crystal & symmetry & case & theory & remark & result & measured \\
\hline
In4Sb3Bi & P-4m2 & - & SevenNet-0+D3(BJ) (machine-learned potential) & - & cell volume per atom 35.9 Å³ per atom & - \\
η-AuSn$_4$ & Ccce & (001) biaxial strain, ε = +1% & WC & - & electronic density of states near the Fermi level (within about 0.2 eV) 0.470 states/eV per atom & - \\
ordered Zr$_{0.75}$Hf$_{0.25}$O$_2$ & I$\bar{4}$2m & - & SevenNet-l3i5 (machine-learned potential) & - & cell volume per atom 11.6 Å³ per atom & - \\
ordered Si$_{0.5}$Sn$_{0.5}$ & R3m & - & DFT (LDA) & - & calculated energy gap 0.29 eV & - \\
ordered BaZr$_{0.5}$Ti$_{0.5}$O$_3$ & Fm$\bar{3}$m & (001) biaxial strain, ε = +1% & DFT (PBEsol) & doubtful & hole conductivity effective mass (directional harmonic mean) 1.211 mₑ & - \\
ordered PbZr$_{0.5}$Ti$_{0.5}$O$_3$ & P4mm & -1% uniaxial deformation along [110] & SCAN & - & hole conductivity effective mass (directional harmonic mean) 0.533 mₑ; E(ε) − E(0) 0.646 meV atom⁻¹; axial stress under uniaxial loading (tensile positive) -1.596 GPa & - \\
FeCo$_7$ & Cmm2 & +2% [010] uniaxial strain, lateral dimensions fixed & MACE-MPA-0 (machine-learned potential) & - & E(ε) − E(0) 4.615 meV atom⁻¹; axial stress under uniaxial loading (tensile positive) 6.490 GPa & - \\
PbCdSe$_2$ & R3m & - & DFT (LDA) & - & conduction-band effective mass 0.23 mₑ & - \\
Hf$_2$ZrS$_4$Se$_2$ & - & free-standing 2D crystal & HSE06@PBE & - & ionisation energy 6.51 eV & - \\
NiCoAl$_2$ & P4/mmm & lattice fixed to that of RuCoAl$_2$ & DFT (PBE) & - & net magnetization 0.16 Bohr magnetons per atom & - \\
ZrNbO4 & P-4m2 & - & revTPSS & - & calculated energy gap 0.00 eV & - \\
Ag$_4$Se$_3$ & R$\bar{3}$m & - & DFT (PBEsol) & - & formation energy 0.02 eV/atom & - \\
MoHfSe4 & P-3m1, no. 164 & +1.5% equibiaxial strain in (0001), other strain components zero & rev-vdW-DF2 & - & electronic density of states near the Fermi level (within about 0.4 eV) 0.174 states/eV per atom & - \\
CsCl-type CsAu & Pm$\bar{3}$m & - & DFT (PBE) & - & cell volume per atom 42.1 Å³ per atom & volume = 38.60 Å³/atom (293 K, diffraction) \\
Ru$_2$CoAl$_3$ & Pmmm & - & DFT (LDA) & - & calculated energy gap 0.00 eV & - \\
CuFeC2O6 & R-3 & -1.5% biaxial strain in the (0001) plane & B3LYP & - & maximum local spin moment 3.941 μB & - \\
Hg$_2$PCl & P3m1 & - & DFT (LDA) & - & formation energy -0.18 eV/atom & - \\
InSbSeTe$_2$ & Imm2 & (001) biaxial strain, ε = -1.2% & LAK & - & electronic density of states near the Fermi level (within about 0.2 eV) 0.364 states/eV per atom & - \\
ordered In$_{0.75}$Ga$_{0.25}$Se & Cmmm & lattice fixed to that of In$_3$GaTe$_4$ & DFT (PBE) & - & electronic density of states near the Fermi level (within about 0.2 eV) 0.371 states/eV per atom & - \\
KAg2PS4 & I-42m & at 6 GPa & PBEsol+D3 & - & calculated energy gap 0.83 eV & KAg2PS4 (I-42m) at ambient pressure: band gap = 2.92 eV (powder, optical absorption edge) \\
Fe$_3$Co$_2$Mn & P4/mmm & (001) biaxial strain, ε = -1% & DFT (PBE) & - & strain component in the direction normal to (001) 1.170 % & - \\
Ru$_3$Mo$_5$ & C2/m & - & DFT (PBEsol) & - & cell volume per atom 14.7 Å³ per atom & - \\
ordered Zr$_{0.5}$Hf$_{0.5}$Si & Pmmn & lattice fixed to that of ZrTiSi$_2$ & DFT (PBE) & - & electronic density of states near the Fermi level (within about 0.2 eV) 0.400 states/eV per atom & - \\
CoCl$_2$ & - & free-standing 2D crystal, +3.6% in-plane biaxial strain & PET-OMat-S (machine-learned potential) & - & E(ε) − E(0) 15.31 meV atom⁻¹; average in-plane stress σ$_{2D}$ (+ tensile, − compressive) 1.748 N/m & - \\